DFT results

[rev-vdW-DF2] iron oxychloride (FeOCl) in Pmmn: bulk modulus = 39 GPa [expt.: bulk modulus 45 GPa (FeOCl type, 6 K, XRD equation of state)]
[revPBE] aluminum tungstate (Al₂W₃O₁₂) in Pbcn: bulk modulus = 69 GPa